formula & symmetry & system & theory & remark & result & experiment \\
\hline
BaSrTi2O6 & Fm-3m & - & DFT-LDA & - & V/N 12 Å³/atom & - \\
InTaO$_{4}$ & #65 & - & mBJ & - & computed energy gap 4.1 eV & - \\
ordered Sn$_{0.5}$Si$_{0.5}$O$_{2}$ & #47 & at 20 GPa & PET-OMAD-S (machine-learned potential) & - & V/N 9 Å³/atom & - \\
Hf2SnSiO8 & I-4m2 & - & DFT (PBE) & doubtful: it includes the strain energy of another functional's geometry & formation enthalpy -2.7 eV atom⁻¹ & - \\
K$_{2}$AuAs & #63 & -2% biaxial strain in the (001) plane & DFT (PBEsol) & doubtful & one-third of the trace of the high-frequency dielectric tensor 7.432; zero-frequency electronic refractive index (directional average) 2.726 & - \\
ZrTi5N6 & C2/m & - & DFT (PBE) & - & density of electronic states g(E) within roughly 0.4 eV on either side of the Fermi level 0.412 states/eV per atom & - \\
LaPd$_{2}$ & #191 & +1% biaxial strain in the (0001) plane & DFT (PBEsol) & - & V/N 22 Å³/atom & - \\
Si$_{8}$C$_{3}$Ge$_{5}$ & #8 & +2.4% biaxial strain in the (001) plane, other dimensions held & GFN1-xTB (tight binding) & - & density of electronic states g(E) within roughly 0.4 eV on either side of the Fermi level 0.151 states/eV per atom; energy relative to the unstrained structure 15.40 meV per atom; average in-plane normal stress (+ tensile, − compressive) 5.008 GPa & - \\
Cd$_{3}$Zn$_{3}$STe$_{5}$ & #8 & - & DFT (PBEsol) & - & unit-cell edge length a 22.64 Å; b lattice parameter 4.322 Å; unit-cell edge length c 7.173 Å; mass per unit volume 5.695 g/cm3; mean nearest-neighbour (NN) spacing 2.593 Å; conventional-cell β 90.47 ° & - \\
Ba$_{4}$InNbO$_{8}$ & #12 & - & DFT (PBE) & doubtful & electron band mass 2.21 m₀ & - \\
LaBiAl2O6 & I-42m & - & revPBE & - & hole conductivity effective mass (directional harmonic mean) 1.259 m₀ & - \\
TaVN$_{2}$ & #174 & at 6 GPa & DFT (PBEsol) & - & density of electronic states g(E) within roughly 0.4 eV on either side of the Fermi level 0.220 states/eV per atom & - \\
ordered Cd$_{0.5}$Zn$_{0.5}$O & #115 & - & PBEsol+SOC & doubtful: so small a gap may close between the k-points & computed energy gap 0.0 eV & - \\
ordered Mg$_{0.75}$Zn$_{0.25}$O & #221 & at 15 GPa & r2SCAN meta-GGA & - & min. optical phonon freq. at Γ (imag. as negative) 205.4 1/cm; one-third of the trace of the high-frequency dielectric tensor 3.347 & - \\
SnZrO$_{3}$ & #160 & -1% biaxial strain in the (0001) plane & DFT (PBEsol) & - & min. optical phonon freq. at Γ (imag. as negative) 139.0 1/cm; one-third of the trace of the high-frequency dielectric tensor 5.968; zero-frequency electronic refractive index (directional average) 2.443; Δn (n$_{e}$ − n$_{o}$) -0.099 & - \\
RbVBr3 & P63/mmc & on the lattice of RbVCl3 & DFT (PBE) & - & total magnetic moment per atom 0.6 μ_B/atom & - \\
BaSr2Ta3O9 & P4/mmm & - & MACE-MPA-0 (machine-learned potential) & - & C$_{44}$ 51.21 GPa; polycrystalline Poisson's ratio ν (Hill average) 0.320; longitudinal acoustic velocity (polycrystalline average) 5.777 km/s; isotropic aggregate V$_{S}$ 2.975 km/s; Debye temperature derived from elastic moduli 415.3 K & - \\
CrMoN2 & P-3m1 & - & MACE-MPA-0 (machine-learned potential) & - & V/N 9 Å³/atom & - \\
L21 MnNi$_{2}$Ge & - & - & r2SCAN meta-GGA & - & total magnetic moment per atom 1.1 μ_B/atom & - \\
rhombohedral GeSe & - & - & DFT (PBE) & - & V/N 24 Å³/atom & GeSe (Pnma): volume = 22.91 Å³/atom (diffraction) \\
HfPtSe$_{3}$Te & - & 2D sheet, +1.6% biaxial strain in its plane & r2SCAN meta-GGA & doubtful & electron affinity χ 4.6 eV & - \\
Ta2NbSi6 & C222 & -1.6% biaxial strain in the (100) plane & PET-OMat-S (machine-learned potential) & - & V/N 14 Å³/atom & - \\
AgIn & P4/mmm & -1% biaxial strain in the (100) plane & DFT (PBEsol) & without LO-TO splitting & highest Γ-point phonon frequency 127 1/cm & - \\
Cd3Sn3SSe5 & P3m1 & - & PBE+D3 & - & V/N 32 Å³/atom & - \\